Simulation summary

| formula | space group | system | experimental value | method | remark | result |
|---|---|---|---|---|---|---|
| SrPbZnO₂ICl | Cm | - | - | PBEsol | - | polycrystalline transverse sound velocity 1.653 km s⁻¹; Debye temperature from elastic wave velocities 193.4 K |
| TiRhCoZn | F4̄3m | at 20 GPa | - | r2SCAN | - | lowest Γ-point phonon frequency excluding acoustic modes (imaginary reported as negative) 257.9 cm^-1 |
| ordered In₀.₅Ga₀.₅Y₂Sb₃ | Cm | - | - | r2SCAN | - | D_calc 5.017 g/cm^3; average nearest-neighbor distance 2.874 Å; a-axis lattice constant 15.54 Å; lattice constant b 4.882 Å; lattice parameter c 11.08 Å; angle β between the conventional lattice vectors a and c 90.25 ° |
| ordered In₀.₆Al₀.₄P₀.₄Sb₀.₆ | R3m | - | - | rMS-RPBEl | doubtful: it includes the strain energy of another functional's geometry | formation enthalpy -0.15 eV/atom |
| TiTa₂NbC₄ | Pmm2 | - | - | HISS | - | calculated electronic band gap 0.00 eV |
| Mg3TiPd4 | P4/mmm | - | - | mBEEF | - | calculated electronic band gap 0.00 eV |
| ordered Mg₀.₅Zn₀.₅Y₂O₄ | F4̄3m | - | - | r2SCAN | - | formation enthalpy -3.24 eV/atom |
| YAP (yttrium monoaluminate) | - | +2.4% uniaxial strain along [100] | unstrained YAlO3 (P63/mmc): volume = 12.34 Å³/atom (diffraction) | r2SCAN | - | average volume per atom 10.3 A^3/atom |
| ZrInSeS | R3m | - | - | HSE06 | - | calculated electronic band gap 0.00 eV |
| RuIrGa₂ | P4/mmm | - | - | MS1 | - | density of states N(E) averaged over approximately E_F ± 0.2 eV 0.333 states/eV per atom |
| La₂AlSi₂ | Immm | on the lattice of Y2AlSi2 | - | PET-OMat-S (machine-learned potential) | without LO-TO splitting | top zone-centre optical mode 342 cm^-1 |
| MgPb2SnSe4 | C2/m | at 2 GPa | - | PBEsol | - | average volume per atom 25.1 A^3/atom |
| TiAs (titanium monoarsenide) | P6̄m2 | - | - | HSE12s | - | density of states N(E) averaged over approximately E_F ± 0.2 eV 0.201 states/eV per atom; spin polarisation near the Fermi level 28.21 %; highest spin moment of any atom 0.738 Bohr magnetons |
| HfIr2Cu | P4/mmm | - | - | optPBE-vdW | - | calculated electronic band gap 0.00 eV |
| ordered Si₀.₅Ge₀.₅BiSe₃ | P31m | - | - | r2SCAN+D3(BJ) | - | formation enthalpy -0.43 eV/atom |
| InGa2Al3As6 | Pmm2 | - | - | r2SCAN | without LO-TO splitting | top zone-centre optical mode 375 cm^-1 |
| CaMg₂NP | P4/mmm | - | - | PBEsol | - | bulk modulus 84 GPa |
| Zn₃Pt₆CoNi₂ | C2/m | - | - | HSE03 | doubtful | magnetic moment 0.45 Bohr magnetons per atom |
| WP2 | C2/m | +3% uniaxial strain along [100], other dimensions held | - | r2SCAN | - | density of states N(E) averaged over approximately E_F ± 0.2 eV 0.291 states/eV per atom; ΔE vs. the undeformed cell 16.84 meV per atom; uniaxial stress σ (positive in tension) 11.64 GPa |
| CuAuSn | I4/mmm | +1% biaxial strain in the (001) plane | - | HSE06 | - | density of states N(E) averaged over approximately E_F ± 0.2 eV 0.250 states/eV per atom; ΔE vs. the undeformed cell 1.784 meV per atom; average in-plane stress (tensile positive) 1.546 GPa |
| Ca₃MgSe₄ | P4̄3m | - | - | HSE06 | doubtful: it includes the strain energy of another functional's geometry | ΔH_mix relative to MgSe (F4̄3m) and CaSe (F4̄3m) 21.32 meV per atom |
| Na₃InI₂Cl₄ | P1̄ | +2% biaxial strain in the (001) plane | - | PBEsol | - | ΔE vs. the undeformed cell 1.964 meV per atom; average in-plane stress (tensile positive) 0.525 GPa |
| Ca2HfZrSbP3 | Pm | - | - | HSE03+SOC | - | average volume per atom 22.7 A^3/atom |
| W₃S₈O | Cmmm | at 4 GPa | - | PBEsol | - | density of states N(E) averaged over approximately E_F ± 0.4 eV 0.512 states/eV per atom |